First-principles data

With WC, we obtain for a (11-20) slab of B3P2As in P3m1 (9.8 Å film) a conduction band minimum below the vacuum level of 4.82 eV.
Calculations on P replacing Sb (site 3 of 3) in Al5GaAs3Sb3 in Pmm2 (1 in 6) with DFT-HSE06 yield a calculated max. energy gap near E_F of 1.472 eV and a calculated HOMO-LUMO gap of 1.472 eV.
Calculations on a neutral Sr vacancy (3-fold site) in Sr2Zn2Sb2O in P63/mmc (42-atom cell, from the pure elements) with r2SCAN+D3(BJ)-ATM yield a defect formation enthalpy ΔH_f of 5.22 eV.
Experimentally, AgPt3 (Pm-3m) has a volume of 14.83 Å³/atom (diffraction). Calculations on AgPt3 in R-3m with DFT-r2SCAN yield an atomic volume of 15.7 Å³/atom.